GeSi2O6 in C2, No. 5 was studied in HSE06@PBE, where its calculated band gap equals 6.7 eV.
Within GGA-PBEsol, Hf2TaGeO8 in Pmm2, No. 25 is found to have a density of states within about 0.4 eV of the Fermi level of 0.176 states/eV per atom.
NaCuO in I4/mmm was studied in GGA-PBEsol, where its volume equals 15 Å³ per atom. As measured, it has a volume of 15.27 Å³/atom (diffraction).
Within GGA-PBE, TaCu in R-3m is found to have a volume of 16 Å³ per atom.
Within GGA-PBEsol, SrFeCO2 in P4/mmm, No. 123 (-1.2% biaxial strain in the (100) plane) is found to have a net moment of 0.3 μB per atom.
carbon in R-3, No. 148 was studied in HSE06 hybrid DFT, where its calculated band gap equals 4.6 eV. As measured, C (diamond, Fd-3m) has a band gap of 5.3 eV (300 K).
Within r²SCANh, wurtzite copper monochloride in P63mc, No. 186 is found to have a calculated band gap of 1.9 eV. As measured, CuCl (F-43m) has an optical gap of 3.2 eV (Z3 exciton absorption).
YScSi2O7 in C2, No. 5 (+2% biaxial strain in the (001) plane, other dimensions held) was studied in GGA-PBE, where its energy relative to the unstrained cell equals 9.383 meV/atom and its mean in-plane stress, positive in tension equals 6.178 GPa.
Within DFT-LDA, In2PSb in P-4m2, No. 115 (P-4m2 order with 67% unlike pairs) (remark: doubtful: it includes the strain energy of another functional's geometry) is found to have an energy relative to the Pmm2 order of 3.732 meV/atom.
Within PET-OMat-S (machine-learned potential), NaCuH2S2 in Pccm is found to have an energy of formation of -0.4 eV per atom.
Within MACE-MPA-0 (machine-learned potential), cubic barium bismuth oxide in Fm-3m, No. 225 is found to have a volume of 17 Å³ per atom. Experimentally, it has a volume of 16.90 Å³/atom (diffraction).
lead lanthanum scandium oxide (PbLaScO4) in I4mm, No. 107 (+3% uniaxial strain along [001]) was studied in GGA-PBE, where its calculated smallest direct gap equals 1.942 eV.
Within PET-MAD-S 1.6 (machine-learned potential), Re3MoO12 in P4/mmm is found to have a volume of 13 Å³ per atom.
VSnS2Se2 in P3m1 was studied in r²SCAN+rVV10, where its density of states within about 0.2 eV of the Fermi level equals 0.365 states/eV per atom, its spin polarisation near the Fermi level equals 73.45 % and its largest spin moment on one atom equals 1.380 μB.
Within GGA-PBEsol, Te2SnO6 in P21/c is found to have a volume of 17 Å³ per atom.
niobium molybdenum nitride (NbMoN2) in Cm, No. 8 was studied in GGA-PBEsol, where its volume equals 10 Å³ per atom.